Calculated properties

Calculations on a neutral arsenic antisite on the gold site (As_Au) in As1 Au1 C2 Ti4 (P-6m2) (32-site supercell) with LDA yield a density of states within about 0.4 eV of the Fermi level of 0.661 states/eV per atom.

Calculations on C3 V4 (Cmmm) with WC yield a density of states within about 0.4 eV of the Fermi level of 0.589 states/eV per atom.

With r²SCAN, we obtain for neutral nitrogen in an interstitial position (N_i) in Au1 Pt1 (P4/nmm) (36-site supercell) a density of states within about 0.4 eV of the Fermi level of 0.674 states/eV per atom.

With HSE06, we obtain for the Co1 In5(100) surface (I4/mcm) (slab thickness = 10.4 Å) a density of states within about 0.4 eV of the Fermi level of 0.432 states/eV per atom.

With HSEsol, we obtain for V5IrGa2 (I4/mmm) a density of states within about 0.4 eV of the Fermi level of 0.660 states/eV per atom.

Calculations on a tungsten-on-molybdenum substitution (W_Mo) in Mo1 Pd1 Ta2 (P4/mmm) (site fraction 1/8) with r2SCAN+rVV10 yield a density of states within about 0.4 eV of the Fermi level of 0.770 states/eV per atom.

With HSE12s, we obtain for a neutral iridium antisite on the germanium site (Ir_Ge) (4-fold site) in Ge3 Ir4 La2 Rh1 (P-4m2) (30-site supercell) a density of states within about 0.4 eV of the Fermi level of 0.456 states/eV per atom.

Calculations on a tungsten-on-nickel substitution (W_Ni) in Cr3Si-type V3Ni (site fraction 1/8) with vdW-DF-cx yield a density of states within about 0.4 eV of the Fermi level of 1.223 states/eV per atom.

Calculations on an aluminum-on-chromium substitution (Al_Cr) (4-fold site) in C6 Cr23 (Fm-3m) (site fraction 1/23) with r²SCAN yield a density of states within about 0.4 eV of the Fermi level of 0.834 states/eV per atom.

With HSE06, we obtain for a neutral vacancy on the gallium sublattice (V_Ga) (site 1 of 2) in Ga1 In1 Sb2 (C222) (36-site supercell) a density of states within about 0.4 eV of the Fermi level of 0.368 states/eV per atom.

With HSE06, we obtain for a cadmium-on-aluminum substitution (Cd_Al) in Al1 Hf3 N1 (Cmcm) (site fraction 1/6) a density of states within about 0.4 eV of the Fermi level of 0.389 states/eV per atom.

Calculations on a bismuth-on-niobium substitution (Bi_Nb) (6-fold site) in Nb2 S7 Te1 W2 (Cm) (site fraction 1/8) with r2SCAN+D3(BJ) (remark: doubtful: the cells may differ in a second way, such as a distortion that only some of them made, so their differences needn't come from the stated change) yield a density of states within about 0.4 eV of the Fermi level of 0.346 states/eV per atom.

Calculations on the neutral fluorine self-interstitial (F_i) in F3 Pd1 Tl1 (Pm-3m) (40-site supercell) with r2SCAN+SOC yield a density of states within about 0.4 eV of the Fermi level of 0.279 states/eV per atom.

Calculations on an iridium-on-ruthenium substitution (Ir_Ru) in Ga2 Ru1 Sc4 Zn1 (R-3m) (site fraction 1/4) with PBEsol yield a density of states within about 0.4 eV of the Fermi level of 0.481 states/eV per atom.

Calculations on LiCu3 (Pm-3m) with PBEsol yield a density of states within about 0.4 eV of the Fermi level of 0.294 states/eV per atom.

With PBEsol, we obtain for an iron-on-nickel substitution (Fe_Ni) in Mn1 Ni2 Sc2 (C2/m) (site fraction 1/12) a density of states within about 0.4 eV of the Fermi level of 0.961 states/eV per atom, a spin polarisation near the Fermi level of 0.73 %, a net spin moment of the cell of 0.130 μB and a largest spin moment on one atom of 2.854 μB.

With PBEsol, we obtain for a neutral gallium antisite on the tin site (Ga_Sn) (site 2 of 3) in Ga1 Mg3 Sn4 Sr2 (P-4m2) (30-site supercell) (remark: doubtful) a density of states within about 0.4 eV of the Fermi level of 0.312 states/eV per atom.

With PBEsol, we obtain for Al2 C3 Ti4 W1 (R3m) a density of states within about 0.4 eV of the Fermi level of 0.344 states/eV per atom.

Calculations on a hafnium-on-zirconium substitution (Hf_Zr) (next to 6 N) in C2 N4 Ti3 Zr3 (Pmm2) (doped with 8.33% hafnium) with r²SCAN yield a density of states within about 0.4 eV of the Fermi level of 0.326 states/eV per atom.

Calculations on an oxygen-on-boron substitution (O_B) in CuAl2-type Cr2B (doped with 25% oxygen) with r2SCAN+rVV10 yield a density of states within about 0.4 eV of the Fermi level of 0.819 states/eV per atom.

With r2SCAN+rVV10, we obtain for the neutral indium self-interstitial (In_i) in Ag12 Cu1 In3 (P4/mmm) (32-site supercell) a density of states within about 0.4 eV of the Fermi level of 0.275 states/eV per atom.

With PBEsol, we obtain for CuRh2O4 (Fd-3m) a density of states within about 0.4 eV of the Fermi level of 0.891 states/eV per atom, a spin polarisation near the Fermi level of -17.12 % and a largest spin moment on one atom of 0.216 μB. When CuRh2O4 (tetragonally distorted spinel, I41/amd) is measured, the ordered moment is 0.56 μB (powder, for Cu, 4 K, neutron scattering).

With r2SCAN+SOC, we obtain for In2 N1 Ti6 (P4/mmm) a density of states within about 0.4 eV of the Fermi level of 1.080 states/eV per atom.

With vdW-DF-C09, we obtain for Ga substituting for Zn in Y6RhZn (C2/m) (1 in 4) a density of states within about 0.4 eV of the Fermi level of 1.284 states/eV per atom.

With AM05, we obtain for Au2 Ga1 Sr1 Zn1 (I-4m2) a density of states within about 0.4 eV of the Fermi level of 0.454 states/eV per atom.

Calculations on a zinc-on-tungsten substitution (Zn_W) in As2 W1 (C2/m) (site fraction 1/12) with r²SCAN yield a density of states within about 0.4 eV of the Fermi level of 0.371 states/eV per atom.

With r2SCAN+D3(BJ), we obtain for S5 Se3 Sn2 V2 (Pm) a density of states within about 0.4 eV of the Fermi level of 0.433 states/eV per atom, a spin polarisation near the Fermi level of 67.19 % and a largest spin moment on one atom of 1.302 μB.

Calculations on a rhenium-on-niobium substitution (Re_Nb) (7-fold site) in Nb5 Se4 (I4/m) (site fraction 1/15) with r2SCAN+rVV10 yield a density of states within about 0.4 eV of the Fermi level of 0.547 states/eV per atom.

Calculations on a neutral vacancy on the indium sublattice (V_In) in Ca3 In2 Mg3 (P-62m) (24-site supercell) with MS0 yield a density of states within about 0.4 eV of the Fermi level of 0.662 states/eV per atom.

With HISS, we obtain for a neutral Nb vacancy (site 5 of 5) in Nb14WFe (P4/mmm) (32-atom cell) a density of states within about 0.4 eV of the Fermi level of 0.803 states/eV per atom, a spin polarisation near the Fermi level of 0.83 %, a net spin moment of the cell of 1.053 μB and a largest spin moment on one atom of 3.000 μB.

Calculations on Ca1 Mg2 Rh1 (Cmcm) with MGGAC yield a density of states within about 0.4 eV of the Fermi level of 0.451 states/eV per atom.

Calculations on C substituting for N (next to 3 Mg and 3 Ta) in Mg4Ta3MnN8 (R-3m) (1 in 16) with HSE06 yield a density of states within about 0.4 eV of the Fermi level of 0.114 states/eV per atom, a spin polarisation near the Fermi level of 6.60 %, a net spin moment of the cell of 9.496 μB and a largest spin moment on one atom of 4.248 μB.